Calculated properties

We ran GFN1-xTB (tight binding) on NbMoSe2S2 in P3m1 (4 + 4 superlattice) and found that its electronic DOS in a window of about ±0.4 eV centered on the Fermi energy is 0.548 states/eV per atom.

When a two-dimensional structure of Bi2Te3 (bismuth telluride) (bilayer, parallel stacking, Te over Bi) is calculated with r2SCAN+D3(BJ), the ionization potential (IP) is 5.2 eV.

When orthorhombic Na2BiSbS3Se in Imm2 (1/1 superlattice) is calculated with HSE06@PBE, the calculated energy gap is 0.6 eV.

We ran r2SCAN+SOC on orthorhombic Mg3Sb2As2P2 in Cmm2 (1/1 superlattice) and found that its electronic DOS in a window of about ±0.4 eV centered on the Fermi energy is 0.224 states/eV per atom.

When a sheet of CdInAlS4 (two layers, turned 180°, S over S) is calculated with RPBE+D3, the calculated smallest direct gap is 1.042 eV.

We ran DFT (LDA) on rhombohedral Cd2Zn2TeSe2S in R3m (1/1 superlattice) and found that its volume is 25 Å³/atom.

We ran DFT-PBE on trigonal Mg2Pt2TlHgSi2 in P3m1 (3/3 superlattice) and found that its calculated energy gap is 0.0 eV.

When tetragonal SnSe2 (tin selenide) in I-42d is calculated with DFT-PBEsol, the volume is 30 Å³/atom. Experimentally, SnSe2 (P-3m1) has a volume of 25.73 Å³/atom (diffraction).

We ran DFT-PBE on trigonal Cd2MnNiS4 (cadmium manganese nickel sulfide) in P3m1 (2/2 superlattice) and found that its volume is 22 Å³/atom.

We ran DFT-PBE on orthorhombic Pd-Cd-Zn compound PdCd2Zn in Pmm2 and found that its density is 9.179 g/cm³, its mean NN distance is 2.819 Å, its unit-cell parameter a is 3.093 Å, its length of lattice vector b is 4.603 Å, its c is 5.039 Å and its mean bond length at the Pd site for 12-fold coordination is 2.928 Å.

We ran DFT-PBEsol on beta-Mg3As2 and found that its unit-cell parameter a is 4.261 Å, its c is 6.683 Å, its density is 3.520 g/cm³, its mean NN distance is 2.665 Å and its mean bond length at the As site for 7-fold coordination is 2.753 Å. When Mg3As2 (P-3m1) is measured, a = 4.26, c = 6.738 Å (hexagonal high-temperature modification). When Mg3As2 (phase not stated) is measured, the density is 3.15 g/cm³ (298 K).

When tetragonal NaLiBi2Te4 (sodium lithium bismuth telluride) in I-4m2 (1/1 superlattice) is calculated with DFT-PBEsol (remark: doubtful), the harmonic mean of the directional hole effective masses is 0.540 m_0.

We ran DFT-PBEsol on trigonal Au-Cu compound AuCu2 in P-3m1 and found that its electronic DOS in a window of about ±0.4 eV centered on the Fermi energy is 0.298 states/eV per atom.

We ran r2SCAN+D3(BJ) on a two-dimensional structure of GaS (gallium sulfide) (parallel bilayer, S-on-S stacking) and found that its ionization potential (IP) is 6.3 eV.

When orthorhombic Sc4AlInN6 (scandium aluminum indium nitride) in Pmmn (2/2 superlattice) is calculated with DFT (LDA) (remark: doubtful: it includes the strain energy of another functional's geometry), the formation energy per atom is -1.8 eV atom⁻¹.

When Ga4SbPAs2 in Pc (2 + 2 superlattice) is calculated with DFT-PBEsol, the volume is 23 Å³/atom.

When a two-dimensional structure of CdCl2 (cadmium chloride) is calculated with DFT (LDA), the ionization potential (IP) is 8.0 eV.

We ran PBE+D3(BJ) on a two-dimensional structure of GaSe (gallium selenide) (double layer, 180° relative rotation, Se facing a hollow of the other layer) and found that its calculated energy gap is 1.5 eV.

When trigonal ZnHgSTe in P3m1 is calculated with B3PW91, the calculated energy gap is 0.8 eV.

When TaVC2 in Imm2 is calculated with PET-OMat-S (machine-learned potential), the incompressibility is 291 GPa.

We ran DFT (LDA) on BeBrCl in Pbam (1 + 1 superlattice) and found that its calculated energy gap is 5.3 eV.

We ran SevenNet-l3i5 (machine-learned potential) on rhombohedral SrCaScReO6 in R-3m (2/2 superlattice) and found that its formation energy per atom is -2.6 eV atom⁻¹.

When a sheet of Ga2SeS is calculated with HSE06@PBE, the calculated smallest direct gap is 3.242 eV.

When a two-dimensional structure of GeSb2S4 (parallel bilayer, S-on-S stacking) is calculated with rev-vdW-DF2 (remark: doubtful), the E_vac − E_F is 4.9 eV.